Within PBEsol, MgCdSTe (Amm2) is found to have a unit cell dimension a of 5.598 Å, a unit cell dimension b of 5.645 Å, a unit cell dimension c of 5.921 Å, a crystal density of 5.260 g/cm^3 and an average nearest-neighbor distance ⟨d_NN⟩ of 2.649 Å.
VAu3 (Pm-3m, cubic) (spin-parallel state) was studied in PBEsol, where its unit cell dimension a equals 4.049 Å, its crystal density equals 16.06 g/cm^3 and its average nearest-neighbor distance ⟨d_NN⟩ equals 2.863 Å.
W2CoAg (Pmm2) (at 4 GPa) was studied in r2SCAN, where its unit cell dimension a equals 2.687 Å, its unit cell dimension b equals 4.390 Å, its unit cell dimension c equals 4.869 Å, its crystal density equals 15.45 g/cm^3, its average nearest-neighbor distance ⟨d_NN⟩ equals 2.672 Å and its minimum distance from Ag to its nearest neighbors equals 2.666 Å.
ordered BaHf0.5Zr0.5F6 (C222, orthorhombic) was studied in HSE06, where its unit cell dimension a equals 7.628 Å, its unit cell dimension b equals 11.37 Å, its unit cell dimension c equals 5.536 Å, its crystal density equals 5.343 g/cm^3, its average nearest-neighbor distance ⟨d_NN⟩ equals 2.145 Å and its minimum distance from Zr to its nearest neighbors equals 2.031 Å.
TaRu8 (I4/mmm, tetragonal) (+1% strain applied along the [001] axis) was studied in r2SCAN, where its unit cell dimension a equals 8.127 Å, its unit cell dimension c equals 3.853 Å, its crystal density equals 12.91 g/cm^3, its average nearest-neighbor distance ⟨d_NN⟩ equals 2.644 Å, its minimum distance from Ta to its nearest neighbors equals 2.743 Å and its d_max from Ta to its first coordination shell equals 2.766 Å.
In experiments on SrCd2As2 (P-3m1), a = 4.46, c = 7.42 Å. SrCd2As2 (P-3m1) was studied in r2SCAN, where its unit cell dimension a equals 4.480 Å, its unit cell dimension c equals 7.454 Å, its crystal density equals 5.926 g/cm^3 and its average nearest-neighbor distance ⟨d_NN⟩ equals 2.822 Å.
Within HSE06+D3, SOCl2 (thionyl dichloride) (P2_1/c, monoclinic) (under 1 GPa pressure) is found to have a unit cell dimension a of 8.690 Å, a unit cell dimension b of 5.731 Å, a unit cell dimension c of 7.474 Å, a crystal density of 2.156 g/cm^3, an average nearest-neighbor distance ⟨d_NN⟩ of 1.743 Å and a minimum distance from O to its nearest neighbors of 1.430 Å.
ordered Sn0.5625Si0.4375 (P3m1, trigonal) (-0.75% equibiaxial strain in (0001)) was studied in r2SCAN, where its unit cell dimension a equals 4.243 Å, its unit cell dimension c equals 28.48 Å, its crystal density equals 4.730 g/cm^3, its average nearest-neighbor distance ⟨d_NN⟩ equals 2.574 Å, its minimum distance from Si to its nearest neighbors equals 2.348 Å and its d_max from Si to its first coordination shell equals 2.632 Å.
GeGaSbSe (P3m1, trigonal) was studied in r2SCAN+D3(BJ), where its unit cell dimension a equals 3.957 Å, its unit cell dimension c equals 8.043 Å, its crystal density equals 5.224 g/cm^3 and its average nearest-neighbor distance ⟨d_NN⟩ equals 2.490 Å.
TiSnPtS6 (Cm, monoclinic) was studied in r2SCAN+rVV10, where its unit cell dimension a equals 13.25 Å, its unit cell dimension b equals 3.542 Å, its unit cell dimension c equals 8.172 Å, its crystal density equals 4.981 g/cm^3, its average nearest-neighbor distance ⟨d_NN⟩ equals 2.418 Å and its angle between the a and c axes of the conventional cell equals 105.7 degrees.
Ag3AlF8 (C222, orthorhombic) (-1% strain applied along the [100] axis) was studied in r2SCAN, where its unit cell dimension a equals 5.508 Å, its unit cell dimension b equals 10.63 Å, its unit cell dimension c equals 6.282 Å, its crystal density equals 4.539 g/cm^3, its average nearest-neighbor distance ⟨d_NN⟩ equals 1.946 Å and its minimum distance from F to its nearest neighbors equals 1.789 Å.
Within PBEsol, Ag2CuAsSe4 (C2, monoclinic) is found to have a unit cell dimension a of 8.306 Å, a unit cell dimension b of 10.98 Å, a unit cell dimension c of 5.873 Å, a crystal density of 5.871 g/cm^3 and an average nearest-neighbor distance ⟨d_NN⟩ of 2.428 Å.
Experiment gives unstrained TiSe2 (hexagonal, P-3m1) a density of 5.26 g/cm³. Within r2SCAN+D3(BJ), TiSe2 (titanium diselenide) (R-3m, rhombohedral) (+1.6% equibiaxial strain in (0001)) is found to have a unit cell dimension a of 3.592 Å, a unit cell dimension c of 18.53 Å, a crystal density of 4.954 g/cm^3, an average nearest-neighbor distance ⟨d_NN⟩ of 2.560 Å, a minimum distance from Se to its nearest neighbors of 2.560 Å and a d_max from Se to its first coordination shell of 2.560 Å.
Within HSE06, Ga4AlAs3Sb2 (Imm2) (at 1 GPa) is found to have a unit cell dimension a of 4.129 Å, a unit cell dimension b of 4.130 Å, a unit cell dimension c of 29.10 Å, a crystal density of 5.180 g/cm^3, an average nearest-neighbor distance ⟨d_NN⟩ of 2.514 Å and a minimum distance from Al to its nearest neighbors of 2.471 Å.
As measured, MnB (Pnma) has a = 5.539, b = 2.962, c = 4.127 Å (single crystal, 295 K, single-crystal X-ray diffraction, on the paper's own axes). As measured, MnB (orthorhombic, Pnma) has a density of 6.36 g/cm³ (theoretical density). FeB-type manganese monoboride (↑↑↓↓ spin order) was studied in PBEsol, where its unit cell dimension a equals 5.522 Å, its unit cell dimension b equals 2.866 Å, its unit cell dimension c equals 4.043 Å, its crystal density equals 6.826 g/cm^3 and its average nearest-neighbor distance ⟨d_NN⟩ equals 1.940 Å.
Rh4Ni5 (I4/mmm) was studied in r2SCAN, where its unit cell dimension a equals 7.797 Å, its unit cell dimension c equals 3.627 Å, its crystal density equals 10.62 g/cm^3 and its average nearest-neighbor distance ⟨d_NN⟩ equals 2.554 Å.